Crystal; Symmetry; Case; Method; Remark; Result; observed
SrAu6Ga4; No. 187; neutral V_Ga defect (8-fold site), 33-atom cell; r2SCAN; -; near-Fermi-level density of states (DOS, window half-width ≈ 0.4 eV) 0.334 states/eV per atom; -
PdNiAgIn2; No. 156; -; PBEsol; -; near-Fermi-level density of states (DOS, window half-width ≈ 0.4 eV) 0.498 states/eV per atom; -
ScPt5P; P4/mmm; neutral Sc vacancy, 28-atom cell; r2SCAN; -; near-Fermi-level density of states (DOS, window half-width ≈ 0.4 eV) 0.354 states/eV per atom; -
epsilon-Ni3N; -; Cu_Ni defect, 1 in 18; HSE06; -; near-Fermi-level density of states (DOS, window half-width ≈ 0.4 eV) 0.326 states/eV per atom; -
Ca2Ag; No. 62; neutral Ca_i defect, 24-atom cell; LDA; -; near-Fermi-level density of states (DOS, window half-width ≈ 0.4 eV) 0.846 states/eV per atom; -
BiSb2Te4; No. 166; -; r2SCAN+D3(BJ); doubtful; near-Fermi-level density of states (DOS, window half-width ≈ 0.4 eV) 0.451 states/eV per atom; -
CaMgIn; No. 157; neutral Mg_Ca defect, 27-atom cell; PBEsol; -; near-Fermi-level density of states (DOS, window half-width ≈ 0.4 eV) 0.546 states/eV per atom; -
Sc6CuTe2; No. 189; neutral Cu_Te defect, 27-atom cell; SCAN; -; near-Fermi-level density of states (DOS, window half-width ≈ 0.4 eV) 1.168 states/eV per atom; -
VPt12Au3; P4/mmm; neutral Au vacancy (site 2 of 2), 32-atom cell; r2SCAN; -; "near-Fermi-level density of states (DOS, window half-width ≈ 0.4 eV) 1.004 states/eV per atom; near-E_F spin polarization 10.24 %; max. atomic spin moment m_s 1.470 μ_B"; -
Ni3In; Pm-3m; -; HISS; -; "near-Fermi-level density of states (DOS, window half-width ≈ 0.4 eV) 0.290 states/eV per atom; near-E_F spin polarization -12.02 %; max. atomic spin moment m_s 0.575 μ_B"; -
CaAgZn4; No. 216; neutral Ca_Ag defect, 24-atom cell; r2SCAN-L; -; near-Fermi-level density of states (DOS, window half-width ≈ 0.4 eV) 0.368 states/eV per atom; -
L12 Ni3Fe; Pm-3m; -; optB86b-vdW; -; "near-Fermi-level density of states (DOS, window half-width ≈ 0.4 eV) 0.932 states/eV per atom; near-E_F spin polarization -61.51 %; max. atomic spin moment m_s 2.844 μ_B"; ordered moment = 2.75 μB (for Fe, neutron diffraction)
TaNi14Ga; No. 123; -; r2SCAN; -; "near-Fermi-level density of states (DOS, window half-width ≈ 0.4 eV) 0.956 states/eV per atom; near-E_F spin polarization -65.60 %; max. atomic spin moment m_s 0.982 μ_B"; -
Pt9In2Bi; No. 123; Sb_Bi defect, 1 in 4; r2SCAN+SOC; -; near-Fermi-level density of states (DOS, window half-width ≈ 0.4 eV) 0.454 states/eV per atom; -
Nb2Pd4InGa; No. 47; -; optB88-vdW; -; near-Fermi-level density of states (DOS, window half-width ≈ 0.4 eV) 0.651 states/eV per atom; -
BaRhIrSn2; P4/nmm; -; rVV10; -; near-Fermi-level density of states (DOS, window half-width ≈ 0.4 eV) 0.681 states/eV per atom; -
Y5AgIn4; P4/mmm; Cd substituting for In (14-fold site), 1 in 16; vdW-DF3-opt2; -; near-Fermi-level density of states (DOS, window half-width ≈ 0.4 eV) 0.756 states/eV per atom; -
Zr2RuPt3Si4; No. 115; neutral V_Pt defect (5-fold site), 30-atom cell; AM05; -; near-Fermi-level density of states (DOS, window half-width ≈ 0.4 eV) 0.338 states/eV per atom; -
ScHf3Ir12; No. 123; neutral V_Ir defect (site 3 of 5), 32-atom cell; PBEsol; -; near-Fermi-level density of states (DOS, window half-width ≈ 0.4 eV) 0.845 states/eV per atom; -
Sc5S7; No. 12; Se_S defect (site 4 of 4), 1 in 21; LDA; -; near-Fermi-level density of states (DOS, window half-width ≈ 0.4 eV) 0.275 states/eV per atom; -
Mn3Ge; No. 194; Be_Ge defect, 25% Be; LDA; doubtful: the cells may be in different spin or electronic states, so their differences needn't come from the stated change; "near-Fermi-level density of states (DOS, window half-width ≈ 0.4 eV) 1.187 states/eV per atom; near-E_F spin polarization 2.82 %; net spin magnetisation per cell 0.955 μ_B; max. atomic spin moment m_s 1.490 μ_B"; -
MnSn2; I4/mcm; Ru substituting for Mn, 25% Ru; optB88-vdW; -; "near-Fermi-level density of states (DOS, window half-width ≈ 0.4 eV) 0.599 states/eV per atom; near-E_F spin polarization -23.60 %; net spin magnetisation per cell 7.403 μ_B; max. atomic spin moment m_s 3.059 μ_B"; -
Sc3Zn2In; No. 123; -; r2SCAN; -; near-Fermi-level density of states (DOS, window half-width ≈ 0.4 eV) 0.662 states/eV per atom; -
NbMoPt2Al4; No. 25; neutral V_Pt defect (next to 6 Al, 2 Mo, 2 Nb and 2 Pt), 32-atom cell; PBEsol; -; near-Fermi-level density of states (DOS, window half-width ≈ 0.4 eV) 0.587 states/eV per atom; -